Computed values

RaPdZn (space group P4/nmm) was studied in r2SCAN meta-GGA, where its crystal density equals 7.45 g cm⁻³, its E_hull (compound itself excluded from the hull) equals 59 meV atom⁻¹, its atomization energy per atom equals 2.74 eV/atom and its DOS at EF equals 0.50 per eV per atom.

LaIr2Al2 (space group P4/nmm) was studied in DFT (PBE), where its mean atomic volume equals 19.1 Å^3/atom.

PbCuBS3 (space group P2_13) was studied in HSE06 hybrid DFT, where its computed energy band gap equals 2.17 eV.

The (010) surface of ZrTiN2Br2 (space group P2/c) was studied in r²SCAN+rVV10, where its surface energy equals 0.12 J/m2.

Within RPBE, LaIrZnSnGe (101) (space group P4/nmm) is found to have a DFT-RPBE CH3 adsorption energy of 0.91 eV.

Na4SiO4 (space group I41/a) was studied in r2SCAN meta-GGA, where its mean atomic volume equals 16.6 Å^3/atom. As measured, Na4SiO4 (P-1) has a volume of 12.71 Å³/atom (diffraction).

Sm6Cu16Al7 (space group R3m) was studied in r2SCAN meta-GGA (remark: 4f levels left out), where its computed energy band gap equals 0.00 eV.

A neutral oxygen vacancy defect in TaO(AsO4) (space group Pca2_1) (O-rich) was studied in r2SCAN meta-GGA, where its formation energy equals 2.28 eV.

LiMgCl3 (space group C2/m) was studied in r²SCAN+rVV10, where its formation enthalpy equals -2.17 eV/atom.

Within r2SCAN meta-GGA, ScAlO3 (space group R-3) is found to have a computed energy band gap of 5.04 eV.

Within the study of doping limits (r²SCAN+rVV10, against HSE06's band edges), Na3Cu3Se2S (space group Cmcm) is found to have an E_pin(p-type) − E_VBM of -1.37 eV and an n-type doping limit below the CBM of 1.04 eV.

Within r2SCAN meta-GGA, Nd3Lu4Mg13 (space group P4/mmm) (remark: 4f moments left out) is found to have a magnetic moment of 0.00 μB/atom.

a single Ti dopant in HfO2 at a relative chemical potential Δμ(O) of −3 eV was studied in our DFT code (r²SCAN, Freysoldt) (remark: Fermi level 2 eV below the conduction edge), where its defect formation energy equals 0.229 eV.

Si: the Si(001) surface with 3 Si added, structure c03ad1 was studied in our DFT code (PBEsol), where its energy relative to the starting structure equals 0.37 eV.

10^20.4 cm⁻³ Ga-doped germanium grown at a temperature of 400 °C was studied in VASP (PBEsol with hybrid band edges), where its log₁₀ of the hole density in cm⁻³ equals 20.40 and its acceptor binding energy equals 0.00817 eV.

YBF (space group P-3m1) was studied in r²SCAN+rVV10 (remark: the magnetic order is undecided), where its maximum on-site magnetic moment equals 0.04 μB, its net magnetization equals 0.04 T, its abs(P(EF)) equals 22 % and its ferromagnetic stabilization energy relative to the lowest competing magnetic order equals 3 meV per magnetic atom.

Within VASP (PBEsol with hybrid band edges), a 4H-SiC crystal grown in hydrogen (10^0 bar, 1200 °C, anion share 0.8) with Al incorporated at 10^19.6 cm⁻³ (remark: hydrogen from H2 or its compound with the anion, whichever gives it the lower chemical potential) is found to have a log₁₀ of the hole density in cm⁻³ of 16.47, an acceptor binding energy of 0.354 eV, a log10 of the solid solubility limit in atoms/cm³ of 18.44 and a μ − μ_sat of 0.558 eV.

Within r²SCAN+rVV10, ordered Rb0.5K0.5I (space group Fm-3m) is found to have a formation enthalpy of -1.68 eV/atom.

The (110) surface of YbPt (space group Pm-3m) was studied in r²SCAN+rVV10, where its surface energy equals 1.31 J/m2.

KLi3O2 (space group P31m) was studied in r²SCAN+rVV10, where its formation enthalpy equals -1.76 eV/atom.

La2OsGe2 (space group Cmcm) was studied in r²SCAN+rVV10, where its formation enthalpy equals -0.68 eV/atom.

Within r2SCAN meta-GGA, ThTa8Ru (001) (space group P4/nmm) is found to have a workfunction of 3.39 eV.

CsCd (space group R-3m) was studied in optB86b-vdW, where its crystal density equals 3.78 g cm⁻³ and its DOS at EF equals 0.70 per eV per atom.

Within r²SCAN+rVV10, alpha-thorium disilicide (001) is found to have a surface energy of 1.17 J/m2.